Compound & Symmetry & Case & Theory & Remark & Result & observed \\
\hline
CoAuCu2Sn4 & P3m1 & -2% uniaxial strain along [11-20] & PBE & - & density of electronic states g(E) within roughly 0.2 eV on either side of the Fermi level 0.422 states/eV per atom; strain energy per atom 1.954 meV per atom; axial stress under uniaxial loading (tensile positive) -1.560 GPa & - \\
In$_{2}$Te$_{3}$ & #71 & - & PET-OMat-S (machine-learned potential) & doubtful: it includes the strain energy of another functional's geometry & formation enthalpy -0.23 eV per atom & In2Te3 (F-43m): formation enthalpy = -47.4 kcal/mol (298 K, combustion calorimetry) \\
Heusler AlRu$_{2}$Ti & - & - & PBEsol & - & formation enthalpy -0.73 eV per atom & - \\
zinc-blende BP & F-43m & - & PBEsol & - & V/N 11.5 Å3/atom & volume = 11.77 Å³/atom (diffraction) \\
Sn$_{6}$CuAu$_{5}$ & #164 & +0.8% isotropic strain within the (0001) plane & PBE+D3 & - & theoretical bandgap energy 0.00 eV & - \\
BaCaTi2O6 & Fm-3m & - & rSCAN & - & theoretical bandgap energy 2.21 eV & - \\
Ga$_{2}$BP$_{2}$Sb & #156 & - & PBE & without LO-TO splitting & maximum zone-center phonon frequency (no LO-TO splitting) 545 cm-1 & - \\
CrCo$_{6}$O$_{8}$ & #2 & - & PBE+U & - & formation enthalpy -1.40 eV per atom & - \\
Ga$_{2}$In$_{2}$P$_{3}$Sb & #38 & under uniaxial strain of -2.4% in the [100] direction & HSE06 & doubtful: the step to a band edge, which was taken from another method's bands, may not hold here & theoretical bandgap energy 0.00 eV & - \\
NiCrAs & #189 & - & PBEsol & - & largest local spin magnetic moment μ$_{spin}$ 2.731 μ_B & ordered moment = 1.25 μB (powder, for Cr, neutron diffraction) \\
Fe4TeSO12 & Cmmm & - & PBEsol & - & V/N 9.4 Å3/atom & - \\
PdNi3GeSi3 & Pm & at 4 GPa & PBE & - & V/N 13.0 Å3/atom & - \\